Simulation summary

We ran r²SCAN+U on fresnoite-type Rb2V3O8 and found that its calculated lowest direct bandgap is 1.73 eV.

We ran HSE06 on Mg3HgTe4 [I-42m] and found that its calculated lowest direct bandgap is 2.24 eV and its calculated Eg^SOC is 1.96 eV.

We ran HSE06 on RbLiCl2 [Cmcm] and found that its calculated lowest direct bandgap is 6.61 eV.

When AgCuZnSnSe4 [I-4] is calculated with r²SCAN, the calculated lowest direct bandgap is 0.10 eV. In the lab, AgCuZnSnSe4 (alloy, I-4) shows a band gap of 1.12 eV (film).

When Pb4Ti2Sb2O13 [Imm2] is calculated with HSE06, the calculated lowest direct bandgap is 3.21 eV.

We ran HSE06 on BeIn2S4 [I-42m] and found that its calculated lowest direct bandgap is 2.75 eV.

When Cu2GaAlTe4 [I-4] is calculated with HSE06, the calculated lowest direct bandgap is 1.66 eV. Experimentally, Cu2GaAlTe4 (alloy, I-42d) has a band gap of 1.42 eV (nanostructure).

When ZnMoN2 [P63mc] is calculated with r²SCANh, the calculated lowest direct bandgap is 2.04 eV, the calculated Eg^SOC is 0.54 eV, the density is 7.55 g cm⁻³ and the decomposition energy (negative if stable) is 6 meV atom⁻¹.